Calculated properties

1. As2O2S in C2/c: DFT-PBEsol volume 19.0 Å³ per atom
2. TiTaRe2 in Pmmm: DFT-r2SCAN volume 15.6 Å³ per atom
3. HfMoS3Te in P3m1, -0.8% biaxial strain in the (0001) plane: rVV10 volume 22.0 Å³ per atom
4. tetragonal MoZrGe2Sb2 in No. 99: optB86b-vdW volume 19.6 Å³ per atom
5. TiMoCu in P4/nmm, +1.5% biaxial strain in the (100) plane: PET-MAD-S 1.6 (machine-learned potential) volume 14.8 Å³ per atom
6. monoclinic ZnPtMg in No. 6: PET-MAD-S 1.6 (machine-learned potential) volume 15.3 Å³ per atom
7. cubic Pd4YMg in No. 216: PET-OMat-S (machine-learned potential) volume 18.1 Å³ per atom
8. hexagonal molybdenum dinitride in No. 187: rVV10 volume 9.8 Å³ per atom
9. Nb in Fddd, at 3 GPa: DFT-HSE06 volume 17.9 Å³ per atom; vs measured: Nb (Im-3m) at ambient pressure: volume = 18.56 Å³/atom (diffraction)
10. cubic Ag2Li6B in No. 225: DFT-r2SCAN volume 15.7 Å³ per atom
11. VSeBr in P21/m, at 2 GPa: PET-OMat-S+D3(BJ) (machine-learned potential) (remark: doubtful: it relaxed to a cell whose proportions differ from the given one's by over 8%) volume 19.6 Å³ per atom
12. cubic K2NaP in No. 225: r2SCAN+D3(BJ) volume 28.2 Å³ per atom
13. trigonal rubidium tellurite in No. 150, (0001) in-plane biaxial strain of +1.5%: PET-OMAD-S (machine-learned potential) volume 23.5 Å³ per atom; vs measured: unstrained Rb2TeO3 (C2/m): volume = 22.73 Å³/atom (diffraction)
14. A15 V3As in No. 223: DFT-r2SCAN volume 13.0 Å³ per atom
15. tetragonal ZrGeSb in No. 129, -1% [001] uniaxial strain: DFT (LDA) volume 20.1 Å³ per atom
16. tetragonal ZnFr2F5 in No. 123, -2% [110] uniaxial strain: DFT-HSE06 volume 23.1 Å³ per atom